Simulation summary

compound, symmetry, system, observed, functional, result
WSSe, R3m, -, "WSSe (alloy, P63/mmc): optical gap = 1.77 eV (1 layer, micro-photoluminescence peak)", PBE+D3(BJ), theoretical minimum direct energy gap 1.799 eV
Pt2Ni3 (100), C2/m, 11.2 Å thick layer, -, MEAM (force field), E_surf 2.02 J m-2